Calculated properties

TaNbC2 in P4/mmm, +1.5% biaxial strain in the (110) plane, other dimensions held by PBE -> N(E) within ~0.2 eV of E_F 0.339 states/eV per atom, mean carrier speed at the Fermi energy 8.556 10⁵ m/s
indium monotelluride in R3m by r2SCAN+D3(BJ) -> volume per atom 36.0 A^3/atom; vs measured: InTe (Fm-3m): volume 29.22 Å³/atom (diffraction)
InAlP2 in P-4m2 by GW (G0W0@PBEsol) -> calculated E_g^dir 2.451 eV; vs measured: Al0.5In0.5P (alloy, F-43m): smallest direct gap 2.61 eV (film, 6e+17 carriers per cm³, p-type cladding layer in laser structure, photoreflectance)
wurtzite gallium nitride, +1.5% biaxial (0001) strain at constant perpendicular cell length by vdW-DF2 -> strain energy per atom 5.792 meV per atom, mean biaxial stress (tension positive) 4.789 GPa
zinc blende SnGe by WC -> incompressibility 52 GPa
VTiTaC₃ in I4mm, biaxially strained by +0.8% in the (001) plane by PET-OMat-S (machine-learned potential) -> strain energy per atom 2.590 meV per atom, mean biaxial stress (tension positive) 4.986 GPa
CaSc₂Si₂O₈ in P3̄c1, biaxially strained by -0.8% in the (0001) plane by PET-OMat-S (machine-learned potential) -> volume per atom 14.8 A^3/atom
Ga₃AlPAs₃ in R3m, biaxially strained by +2% in the (0001) plane by PBEsol -> m_h* (harmonic average over directions) 0.123 m_0, strain energy per atom 8.518 meV per atom, mean biaxial stress (tension positive) 3.093 GPa
calcite-type cadmium carbonate, biaxially strained by +1.5% in the (0001) plane by rVV10 -> calculated E_g^dir 3.332 eV
WMo₂SnTe₈, two-dimensional crystal by LDA -> N(E) within ~0.2 eV of E_F 0.456 states/eV per atom
Mg₂CdZnS₄ in I4̄2m, biaxially strained by -2.4% in the (001) plane by PBE -> static ε_r 8.0
NaCsSe in P4/nmm by HSE06 -> calculated E_g^dir 2.437 eV
Rb2TaNbO6 in Pmm2, at 5 GPa by HSE06@PBE -> calculated band gap 3.89 eV
TaZrN₂ in P6̄, constrained to the TaRuN₂ lattice by LAK (remark: doubtful) -> N(E) within ~0.4 eV of E_F 0.358 states/eV per atom
TiNbMo₂ in Imm2, biaxially strained by +0.8% in the (001) plane by PBEsol -> volume per atom 16.0 A^3/atom
Sn₅SiGe₆ in P3m1 by PBEsol -> lattice constant a 4.262 Å, c 20.84 Å, mass per unit volume 5.355 g/cm³, nearest-neighbor distance averaged over all atoms 2.534 Å, min. Sn–1NN distance 2.622 Å, longest Sn bond length in the first coordination shell 2.821 Å
aluminum tantalate in C2/m, under uniaxial strain of +1.5% in the [010] direction by PET-MAD-S 1.6 (machine-learned potential) -> strain energy per atom 2.382 meV per atom, uniaxial stress (tension positive) 4.358 GPa
Al₅P₂As₃ in I4̄m2, under uniaxial strain of -1% in the [100] direction by HSE06 -> calculated E_g^dir 2.240 eV
Ti₃MoSi₄ in Pm by r2SCAN -> lattice constant a 4.958 Å, b-axis length 3.651 Å, c 6.417 Å, mass per unit volume 5.031 g/cm³, nearest-neighbor distance averaged over all atoms 2.463 Å, angle between the a and c axes of the conventional cell 90.61 degrees
CaAl2ZrSe6 in I-42m by LDA (remark: doubtful: it includes the strain energy of another functional's geometry) -> formation energy per atom -0.89 eV/atom
In₆PAs₄Sb in P3m1 by PBEsol (remark: doubtful: it includes the strain energy of another functional's geometry) -> formation energy per atom -0.16 eV/atom
ScAl₃O₆ in R3 by LDA (remark: doubtful: it includes the strain energy of another functional's geometry) -> formation energy per atom -3.49 eV/atom
VSe2, sheet by PBE (remark: doubtful) -> N(E) within ~0.2 eV of E_F 0.476 states/eV per atom, largest on-site spin moment 0.764 μ_B
ZrPtS₂Se₂, two-dimensional crystal, uniaxially strained in-plane by +3%, normal to a shortest lattice vector by GFN1-xTB (tight binding) -> m_h* (harmonic average over directions) 0.895 m_0, strain energy per atom 2.727 meV per atom, σ_2D (uniaxial, tensile positive) 0.745 N/m
GeYSbS4 in I-4m2, at 2 GPa by PBEsol -> volume change -2.731 %
Au₂C₃I in R3̄m by PBEsol (remark: doubtful: the gap is so narrow that the bands may be crossed or inverted) -> calculated band gap 0.04 eV
ZrSnS₄, two-dimensional crystal, in-plane uniaxial ε = +2%, ⊥ shortest lattice translation, other dimensions kept constant by PBE -> electron affinity 6.30 eV
MoNiSi in F4̄3m by r2SCAN -> N(E) within ~0.2 eV of E_F 0.466 states/eV per atom, mean carrier speed at the Fermi energy 1.907 10⁵ m/s, spin polarization around the Fermi energy 33.30 %, largest on-site spin moment 1.402 μ_B
ZnCdTe₂ in R3m by bond-order (force field) -> volume per atom 30.7 A^3/atom
MnGa₂PbO₆ in R3̄, at 3 GPa by r2SCAN -> calculated band gap 1.09 eV
TiVCo2 in Pmm2 by SevenNet-0 (machine-learned potential) -> lowest q = 0 optical phonon frequency ν_opt (minus sign if imaginary) 68.81 cm^-1
Ba₂SnGeS₄, two-dimensional crystal by PBE (remark: doubtful) -> E_vac − E_VBM 2.76 eV